Cd5ZnSSe5 (space group Cm) was studied in LAK, where its electron effective mass m* equals 0.13 m_0.
Within CHGNet 0.3.0 (machine-learned potential), BaZnVO4 (space group I4mm) is found to have an average volume per atom of 15.0 Å³/atom.
An atomically thin sheet of Al6TeSe3S2 was studied in HSE06@PBE, where its calculated band gap E_g equals 2.74 eV.
Within DFT (r2SCAN), L12 ScPd3 (space group Pm-3m) is found to have an elastic stiffness constant C44 of 88.85 GPa, a polycrystalline Poisson's ratio ν (Hill average) of 0.320, a polycrystalline longitudinal sound velocity of 5.090 km s⁻¹, a v_t (polycrystal) of 2.621 km s⁻¹ and a Θ_D (elastic) of 348.5 K.
MoFeGa2Ge2 (space group P-4m2) (-0.8% uniaxial strain along [100]) was studied in PET-OMat-S (machine-learned potential), where its average volume per atom equals 16.1 Å³/atom.
As measured, YZn (Pm-3m) has a C11 of 99.7 GPa (single crystal, single-crystal measurement) and a C12 of 46.5 GPa (single crystal, single-crystal measurement). Within DFT (PBE), B2 YZn is found to have a density of states within about 0.2 eV of the Fermi energy of 1.128 states/eV per atom, a mean Fermi velocity ⟨v_F⟩ of 3.049 10⁵ m/s, a shear modulus (VRH average) of 32.95 GPa, an E_Hill of 83.60 GPa, an elastic stiffness constant C11 of 89.43 GPa and an elastic stiffness constant C12 of 45.54 GPa.
Within rev-vdW-DF2, MgGeO2 (space group P4mm) (on the lattice of MgSnO2) is found to have a calculated band gap E_g of 1.56 eV.
Measurements on unstrained WMoSe4 (alloy, P63/mmc) find a smallest direct gap of 1.6 eV (80 K, reflectance). WMoSe4 (space group P-6m2) (+4.5% biaxial strain in the (0001) plane) was studied in hybrid DFT (HSE06), where its calculated minimum direct energy gap equals 1.411 eV.
Within PET-OMat-S (machine-learned potential), Zr2TiMoSi8 (space group P2) is found to have a heat of formation of -0.51 eV/atom.
Within PBE+U, double perovskite Bi2MnNiO6 (space group P2_1/c) is found to have an average volume per atom of 12.0 Å³/atom.
La2YLuO6 (space group P3m1) was studied in MACE-MPA-0 (machine-learned potential), where its average volume per atom equals 15.0 Å³/atom.
Measurements on LuTaO4 (P2/c) at ambient pressure find a volume of 11.92 Å³/atom (diffraction). Within DFT (PBEsol), LuTaO4 (space group P-4m2) (at 4.5 GPa) is found to have an average volume per atom of 10.6 Å³/atom.
Within SCAN, Si3GeSn2 (space group Imm2) (-1.6% uniaxial strain along [001]) is found to have a density of states within about 0.2 eV of the Fermi energy of 0.047 states/eV per atom, an energy relative to the unstrained structure of 1.794 meV atom⁻¹ and an axial stress under uniaxial loading (tensile positive) of -1.413 GPa.
BaCaZr2O6 (space group P4/mmm) (at 2 GPa) was studied in DFT (PBE), where its change in cell volume equals -1.270 %.
Hf3Zr2TiN6 (space group C2/m) (+2.4% uniaxial strain along [001]) was studied in DFT (r2SCAN), where its density of states within about 0.4 eV of the Fermi energy equals 0.318 states/eV per atom, its energy relative to the unstrained structure equals 6.855 meV atom⁻¹ and its axial stress under uniaxial loading (tensile positive) equals 8.458 GPa.
Within DFT (PBEsol), Ca2HfVO6 (space group P4/mmm) (remark: doubtful) is found to have a magnetization M of 0.07 μB/atom.
HgInO2 (space group R-3m) was studied in WC, where its density of states within about 0.2 eV of the Fermi energy equals 0.392 states/eV per atom and its mean Fermi velocity ⟨v_F⟩ equals 3.478 10⁵ m/s.
TiTaNbC3 (space group P-3m1) (P-3m1 order with 0% unlike pairs) was studied in PET-OMat-S (machine-learned potential), where its total energy with respect to the P3m1-ordered phase equals 12.41 meV atom⁻¹.
Within DFT (r2SCAN), Ca2Mn2O5 (space group Pbam) (remark: not the ground state; doubtful) is found to have a largest atomic spin magnetic moment of 3.140 Bohr magnetons.
In the lab, HfO2 (phase not stated) shows a formation enthalpy of -271 kcal/mol (298 K). rutile HfO2 was studied in DFT (PBE), where its heat of formation equals -3.44 eV/atom.
CoB (space group Pnma) (at 20 GPa) was studied in DFT (PBE) (remark: doubtful), where its density of states within about 0.2 eV of the Fermi energy equals 0.155 states/eV per atom.
Within DFT (PBEsol), B2 NiZn is found to have a calculated band gap E_g of 0.00 eV.
Within DFT (r2SCAN), Zr2Ir (space group I4/mcm) (-0.5% biaxial strain in the (001) plane) is found to have a density of states within about 0.2 eV of the Fermi energy of 0.959 states/eV per atom, an energy relative to the unstrained structure of 0.962 meV atom⁻¹ and a mean in-plane stress σ_∥ (positive = tensile) of -1.564 GPa.
A sheet of ZrSnS4 (on the lattice of ZrSnSe4) was studied in hybrid DFT (HSE06), where its conduction band minimum below the vacuum level equals 6.01 eV.
Within DFT (PBE), KBiTi2O6 (space group Fm-3m) is found to have an average volume per atom of 12.1 Å³/atom.
TiMoH (space group Amm2) (-0.8% biaxial strain in the (001) plane) was studied in DFT (PBEsol), where its a equals 4.099 angstrom, its lattice parameter b equals 3.356 angstrom, its c lattice constant equals 4.905 angstrom, its density equals 7.130 g/cc, its mean distance to the closest neighbouring atom equals 1.907 angstrom and its shortest H–X distance (X in the first shell) equals 1.791 angstrom.
Within PET-OMat-S (machine-learned potential), NaLaW2O8 (space group I-4) (+1% uniaxial strain along [001]) is found to have an average volume per atom of 14.5 Å³/atom.
Within RPBE, In2NP (space group P-4m2) (remark: without LO-TO splitting) is found to have a top zone-centre optical mode of 402 cm^-1.
Within HSEsol, an atomically thin sheet of WMoS6 is found to have a calculated band gap E_g of 0.00 eV.
L12-ordered CuPt3 (+2.4% shear strain between [110] and [001]) was studied in DFT (LDA) (remark: doubtful), where its mean Fermi velocity ⟨v_F⟩ equals 4.155 10⁵ m/s and its shearing stress equals 2.966 GPa.
Within SevenNet-l3i5 (machine-learned potential), CuGaO2 (space group P3m1) is found to have an elastic stiffness constant C44 of 15.19 GPa, a polycrystalline Poisson's ratio ν (Hill average) of 0.410, a polycrystalline longitudinal sound velocity of 5.066 km s⁻¹, a v_t (polycrystal) of 1.973 km s⁻¹ and a Θ_D (elastic) of 288.5 K.
Within DFT (LDA), Si5Ge2Sn3 (space group Cm) (+1% biaxial strain in the (001) plane) is found to have an average volume per atom of 23.7 Å³/atom.